Calculations on wolframite-type manganese(II) tungstate with r²SCAN yield a cell volume per atom of 11.4 A^3/atom. Measurements on MnWO4 (P2/c) find a volume of 11.58 Å³/atom (diffraction).

With r²SCAN, we obtain for Al1 Ba1 Pt1 Si2 (space group No. 107) a cell volume per atom of 20.6 A^3/atom.

With r²SCAN, we obtain for tungsten monohydride (space group No. 194) a cell volume per atom of 8.8 A^3/atom.

With r2SCAN+rVV10, we obtain for selenium(IV) oxide (space group No. 62) a cell volume per atom of 14.0 A^3/atom. In experiments on SeO2 (P42/mbc), the volume is 14.75 Å³/atom (286 K, diffraction).

With r²SCAN, we obtain for kononovite (NaMg(SO4)F) a cell volume per atom of 11.4 A^3/atom.

Calculations on LiBaScF6 (space group F-43m) with r²SCAN yield a cell volume per atom of 14.6 A^3/atom.

With r2SCAN+rVV10, we obtain for Mg1 Rb2 Se4 Si1 (space group No. 5) a cell volume per atom of 31.2 A^3/atom.

With r²SCAN, we obtain for Ba1 P8 (space group No. 2) a cell volume per atom of 22.5 A^3/atom.